First-principles data

With GGA-PBE, we obtain for BeRhCaSi$_{2}$ in P4/nmm an E$_{form}$ of -0.5 eV/atom.
With r²SCAN, we obtain for Ga$_{4}$Zr$_{5}$ in P6$_{3}$/mcm an E$_{form}$ of -0.6 eV/atom.
With r2SCAN+rVV10, we obtain for SeO$_{2}$ in P2$_{1}$2$_{1}$2$_{1}$ an E$_{form}$ of -0.7 eV/atom. In the lab, SeO2 (P42/mbc) shows a formation enthalpy of -0.781 eV/atom.
Calculations on Sn$_{2}$Au$_{2}$Mg in P$\bar{4}$m2 with r²SCAN yield an E$_{form}$ of -0.2 eV/atom.
With r²SCAN, we obtain for LiKO in Cmce an E$_{form}$ of -1.6 eV/atom.
With GGA-PBE, we obtain for LaNi2Be3Al6 in P6/mmm an E$_{form}$ of -0.4 eV/atom.
With r²SCAN, we obtain for ullmannite-type PdSbS an E$_{form}$ of -0.4 eV/atom.
Calculations on Sr$_{3}$GeS$_{4}$ in Cm with r2SCAN+rVV10 yield an E$_{form}$ of -1.9 eV/atom.
Calculations on SnSc$_{3}$C in Pm$\bar{3}$m with r2SCAN+rVV10 yield an E$_{form}$ of -0.9 eV/atom.
With r²SCAN, we obtain for TaAgO$_{3}$ in Pmmm an E$_{form}$ of -2.1 eV/atom.
Calculations on Nb$_{2}$Lu$_{3}$C$_{5}$ in R$\bar{3}$m with r²SCAN yield an E$_{form}$ of -0.6 eV/atom.
Calculations on Sc$_{4}$NaSe$_{5}$ in P6$_{3}$/mmc with r2SCAN+rVV10 yield an E$_{form}$ of -1.9 eV/atom.
With r²SCAN, we obtain for ZrHS in P$\bar{6}$m2 an E$_{form}$ of -1.2 eV/atom.
Calculations on B2 BePd with r2SCAN+rVV10 yield an E$_{form}$ of -0.6 eV/atom.
Calculations on NaSbTeO$_{6}$ in Pnn2 with r²SCAN yield an E$_{form}$ of -1.4 eV/atom.
Calculations on CaLiSb in Pnma with r²SCAN yield an E$_{form}$ of -1.1 eV/atom.
Calculations on Ir$_{2}$Ru$_{2}$NdB$_{4}$ in P$\bar{4}$ with r2SCAN+rVV10 yield an E$_{form}$ of -0.6 eV/atom.
With r²SCAN, we obtain for Ta2MoH2 in C2/m an E$_{form}$ of -0.1 eV/atom.
With r²SCAN, we obtain for the potassium barium magnesium silicide K3BaMgSi in P-3m1 an E$_{form}$ of -0.1 eV/atom.
With r²SCAN, we obtain for Y-123 (Cu$_{3}$YBa$_{2}$O$_{7}$) an E$_{form}$ of -2.1 eV/atom. Experimentally, it has a formation enthalpy of -2660 kJ/mol, or -2.12 eV/atom (solution calorimetry).
Calculations on OsYH$_{6}$ in I$\bar{4}$m2 with r²SCAN yield an E$_{form}$ of -0.2 eV/atom.
With r²SCAN, we obtain for YbThC$_{2}$H$_{2}$ in Cm an E$_{form}$ of -0.5 eV/atom.
With r²SCAN, we obtain for IrPS in Pca2$_{1}$ an E$_{form}$ of -0.9 eV/atom.
Calculations on InRh$_{2}$Mg in Fm$\bar{3}$m with r²SCAN yield an E$_{form}$ of -0.6 eV/atom.
Calculations on LiCu3Be2 in P4/mmm with r²SCAN yield an E$_{form}$ of -0.1 eV/atom.
With r²SCAN, we obtain for MgPbTeO$_{6}$ in P312 an E$_{form}$ of -1.5 eV/atom.
Calculations on InPbI$_{5}$ in I$\bar{4}$ with r2SCAN+rVV10 yield an E$_{form}$ of -0.6 eV/atom.
Calculations on AlCdSbTe in R3m with r²SCAN yield an E$_{form}$ of -0.4 eV/atom.
With r²SCAN, we obtain for Al$_{2}$HfMg in P4/mmm an E$_{form}$ of -0.3 eV/atom.
With r²SCAN, we obtain for Ba$_{3}$RhC$_{3}$N$_{3}$ in P6$_{3}$/m an E$_{form}$ of -0.7 eV/atom.
With r²SCAN, we obtain for BaZrO3 in Imma an E$_{form}$ of -3.6 eV/atom. When BaZrO3 (cubic perovskite, Pm-3m) is measured, the formation enthalpy is -1779 kJ/mol (powder, 298.15 K, bomb calorimetry).
Calculations on SnSe in R-3m with HSE06+D3 yield an E$_{form}$ of -0.4 eV/atom. When SnSe (Pnma) is measured, the formation enthalpy is -91 kJ/mol, or -0.472 eV/atom.